At the r²SCAN0 level, GaAsSSe₃ (P1, #1) shows a calculated direct gap Eg,dir of 3.394 eV.
According to HSE, lithium tantalum fluoride (LiTaF₆) (Fm-3m, #225) has a calculated direct gap Eg,dir of 8.398 eV.
At the r²SCAN+SOC level, TaRuN2 (Pmm2) shows an electronic DOS in a window of about ±0.2 eV centered on the Fermi energy of 0.327 states/eV per atom and a ⟨vF⟩ of 4.431 10⁵ m/s.
At the vdW-DF2 level, BaGeTeO₆ (P-6c2, #188) shows a CBM effective mass of 0.48 m0.
According to AM05, intermetallic ScPdBi (F-43m, #216) (in the unit cell of LaPdBi) has a calculated bandgap of 0.00 eV.
At the BEEF-vdW level, intermetallic Ta₃NbV₆Al₂ (R3m, #160) shows a V/N of 15.3 A^3/atom.
According to GGA-PBEsol, fluorite-type SrCl2 (Fm-3m) (-3% biaxial strain in the (001) plane) has a V/N of 26.4 A^3/atom. In experiments on unstrained SrCl2 (Fm-3m), the volume is 28.23 Å³/atom (diffraction).
According to r²SCAN, zinc-blende HgS has a V/N of 26.0 A^3/atom. Experimentally, it has a volume of 25.05 Å³/atom (diffraction).
At the r²SCAN level, Zn2Sn3O8 (C2/m) shows an average distance between Sn and its 6 nearest neighbours of 2.076 angstrom.
At the r²SCAN level, Ga₂PN (P4/mmm, #123) ((001) plane strained biaxially by +2.4%) shows a lattice parameter a of 3.437 angstrom, a lattice constant c of 4.662 angstrom, a density of 5.560 g/cc, an avg. NN distance rNN of 2.331 angstrom, a shortest bond length from P to its first coordination sphere of 2.331 angstrom and a longest P bond length in the first coordination shell of 2.430 angstrom.
At the GGA-PBEsol level, SrGe₄Se₅ (Immm, #71) shows a V/N of 23.4 A^3/atom.
At the LAK level, magnesium indium niobium oxide (Mg₄InNbO₈) (F-43m, #216) shows a calculated bandgap of 3.71 eV.
According to r²SCAN, calcium zirconium selenide (Ca₆ZrSe₈) (Fm-3m, #225) ((111) plane strained biaxially by +2.4%) has a lowest Γ-point phonon frequency excluding acoustic modes (imaginary reported as negative) of 76.30 cm^-1, a relative permittivity εr (electronic contribution, averaged over directions) of 5.269 and an orientationally averaged refractive index in the long-wavelength limit of 2.295.
At the B3PW91 level, CdHg₄Se₃Te₂ (Imm2, #44) ((001) plane strained biaxially by -0.8%) shows a calculated direct gap Eg,dir of 0.249 eV.
According to GGA-PBEsol, chalcopyrite MgSiP₂ (I-42d, #122) (pressure: 1 GPa) has a lowest Γ-point phonon frequency excluding acoustic modes (imaginary reported as negative) of 111.7 cm^-1, an isotropic average of the lattice thermal conductivity tensor at 300 K of 16.18 W/mK, a phonon thermal conductivity perpendicular to the c-axis at 300 K of 16.73 W/mK, a lattice contribution to the c-axis thermal conductivity at 300 K of 15.09 W/mK and a Tr(κL)/3 at 300 K with zero isotopic mass variance of 16.47 W/mK.
According to HSE, PtCuAl2 (Fm-3m) has an electronic DOS in a window of about ±0.2 eV centered on the Fermi energy of 0.172 states/eV per atom and a ⟨vF⟩ of 14.27 10⁵ m/s.